1. GeSiO4 (space group Cmmm), at 9 GPa: DFT (LDA) theoretical bandgap energy 3.36 eV
2. Ba2AuSb (space group P4/mmm, no. 123): AM05 theoretical bandgap energy 0.00 eV
3. MgSiO3 post-perovskite (space group Cmcm): DFT-HSE06 theoretical bandgap energy 7.04 eV [lab value: MgSiO3 (enstatite, Pbca): band gap 8.8 eV (300 K, normal-incidence specular reflectance)]
4. wurtzite InP, -2.4% biaxial strain in the (11-20) plane: WC theoretical bandgap energy 0.71 eV [lab value: InP (P63mc): band gap 1.42 eV (nanostructure, 300 K, photoluminescence)]
5. K2TeBr4I2 (space group C2/m): DFT-HSE06 theoretical bandgap energy 2.41 eV
6. Rb2TeBr4 (space group I4/mmm, no. 139), on the lattice of Rb2SeBr4: optB88-vdW theoretical bandgap energy 1.56 eV
7. Al5AsSb4 (space group R3m), -2.4% biaxial strain in the (0001) plane: HSE03 theoretical bandgap energy 1.03 eV
8. La2O2Se (space group I4/mmm, no. 139), +0.5% biaxial strain in the (001) plane: DD-RSH-CAM theoretical bandgap energy 3.83 eV
9. Ti4WIr3 (space group I4/mmm, no. 139): DFT-HSE06 theoretical bandgap energy 0.00 eV
10. In2GaAl3P6 (space group P31m, no. 157): GW (G0W0 from PBEsol) theoretical bandgap energy 2.17 eV
11. HfTa2NbC4 (space group Pmm2, no. 25), on the lattice of HfTa2VC4: optB88-vdW theoretical bandgap energy 0.00 eV
12. Be3Hg2ZnS6 (space group P3m1), -3.6% biaxial strain in the (0001) plane, other dimensions held: DFT-HSE06 theoretical bandgap energy 0.81 eV
13. Ge5Si (space group P3m1, no. 156): HSEsol theoretical bandgap energy 0.92 eV
14. β-MoNi4, +1.5% biaxial strain in the (001) plane: DFT-PBEsol theoretical bandgap energy 0.00 eV [lab value: unstrained MoNi4 (I4/m): band gap 0 eV (metallic, no gap)]
15. PtB (space group I4/mmm, no. 139): HISS+SOC theoretical bandgap energy 0.00 eV
16. MgScIrPt (space group P4mm, no. 99): DFT-PBEsol theoretical bandgap energy 0.00 eV
17. LiGaSn2O6 (space group R3): ωB97X theoretical bandgap energy 8.79 eV
18. PtPd5As (space group P4/mmm): optB88-vdW theoretical bandgap energy 0.00 eV
19. MgYSiGe2 (space group P3m1), on the lattice of MgYGaGe2: r2SCAN+SOC theoretical bandgap energy 0.00 eV
20. Na2NbO3F (space group I4mm, no. 107): DFT-HSE06 theoretical bandgap energy 3.23 eV
21. SnPb3S3Se (space group R3m, no. 160): HISS theoretical bandgap energy 0.63 eV
22. ScFClI (space group R3m, no. 160): HISS theoretical bandgap energy 2.87 eV
23. Bi4O7 (space group P-1, no. 2), -3% biaxial strain in the (100) plane: DD-r2SCANH theoretical bandgap energy 2.42 eV [lab value: unstrained Bi4O7 (P-1): band gap 1.82 eV (powder, UV-vis diffuse reflectance)]
24. Si (space group Ia-3), -3% biaxial strain in the (001) plane, other dimensions held: DFT-PBEsol theoretical bandgap energy 0.00 eV [lab value: unstrained Si (Ia-3): band gap 0.03 eV (far-infrared transmission)]
25. AgTaCl6 (space group R-3), at 1.5 GPa: HISS theoretical bandgap energy 3.73 eV
26. Ba2Ca2Au4As3P (space group Cm, no. 8), at 3 GPa: DFT-HSE06 theoretical bandgap energy 0.00 eV
27. Rb2CaThO4 (space group P2/m): optB88-vdW theoretical bandgap energy 3.25 eV
28. Ga2AlPAs2 (space group I-4m2), at 1 GPa: DFT-HSE06 theoretical bandgap energy 2.13 eV
29. CaTi2O5 (space group Pmmn, no. 59): evGW@r2SCAN theoretical bandgap energy 6.59 eV
30. magnesite (MgCO3), at 5 GPa: DD-r2SCANH theoretical bandgap energy 9.51 eV
31. SeO3 (space group P21/c, no. 14): DD-PBE0+SOC theoretical bandgap energy 6.25 eV
32. Ti4MoAl (space group P4/mmm, no. 123), on the lattice of V4MoAl: HISS theoretical bandgap energy 0.00 eV